Relaxed structures from a DFT study of interstitial Ni in Y2O3 (Ia-3)

They can include metastable forms and reference structures, such as a clean host or a free molecule. Learned potentials proposed many of the starting structures, and made any amorphous part.

A periodic cell (NiO48Y32, charge +3, atomic moments summing to 1 μB), relaxed in r2SCAN with forces of up to 0.13 eV/Å left:
81
Lattice="0 0 -10.6087 0 10.6087 0 10.6087 0 0" pbc="T T T"
Y 2.658 2.995 -10.605
O 3.816 1.39 -9.571
O 6.78 3.971 -9.587
O 1.477 6.683 -9.555
O 9.036 9.246 -9.468
O 4.215 9.094 -9.255
O 9.551 1.525 -9.246
O 1.049 3.809 -9.223
O 1.384 9.621 -9.152
O 6.661 1.091 -9.109
O 3.936 4.306 -9.129
O 6.63 7.077 -9.098
O 9.115 6.642 -8.826
Y 5.269 2.668 -8.304
Y 0.19 7.998 -8.267
Y 2.996 0.029 -7.974
Y 8.276 0.16 -7.991
Ni 7.955 7.957 -7.956
Y 7.635 5.145 -7.922
Y 2.305 5.277 -7.939
Y 0.033 2.638 -7.609
Y 5.112 7.917 -7.645
O 6.796 9.272 -7.086
O 1.365 1 -6.783
O 9.25 4.214 -6.803
O 3.917 6.294 -6.761
O 9.281 8.838 -6.815
O 4.253 1.496 -6.689
O 6.359 3.78 -6.666
O 1.087 6.82 -6.657
O 6.875 6.668 -6.444
O 3.825 9.232 -6.358
O 9.131 1.334 -6.325
O 1.486 3.916 -6.341
Y 5.238 0.034 -5.274
Y 2.644 2.311 -5.308
Y 7.975 2.974 -5.272
Y 0.001 5.305 -5.302
Y 5.302 5.266 -5.283
Y 2.665 7.605 -5.257
Y 0.022 0.029 -5.241
Y 7.912 8.211 -5.138
O 6.772 1.37 -4.298
O 3.819 3.917 -4.26
O 1.483 9.225 -4.265
O 9.108 6.651 -4.202
O 6.3 9.138 -3.96
O 1.02 1.475 -3.93
O 9.574 3.812 -3.916
O 4.292 6.779 -3.921
O 3.92 1.025 -3.833
O 6.693 4.249 -3.798
O 1.386 6.34 -3.808
O 9.22 9.536 -3.837
Y 5.304 2.649 -2.998
Y 0.026 7.942 -2.991
Y 7.608 0.041 -2.677
Y 3.002 5.309 -2.659
Y 8.302 5.264 -2.626
Y 2.299 10.606 -2.643
Y 10.606 2.656 -2.304
Y 5.276 7.973 -2.312
O 9.217 1.056 -1.506
O 1.381 4.281 -1.471
O 6.691 6.378 -1.467
O 3.916 9.575 -1.496
O 6.338 1.494 -1.388
O 4.282 3.831 -1.373
O 1.01 9.136 -1.382
O 9.612 6.775 -1.344
O 6.803 9.263 -1.101
O 1.483 1.389 -1.043
O 9.138 3.936 -1.006
O 3.819 6.69 -1.038
Y 7.999 7.703 -0.167
Y 5.28 5.276 -0.062
Y 0 0.04 -0.021
Y 5.301 0.001 -0.002
Y 7.937 2.331 -0.032
Y 0.064 5.272 -0.029
Y 2.637 8.311 -0.046
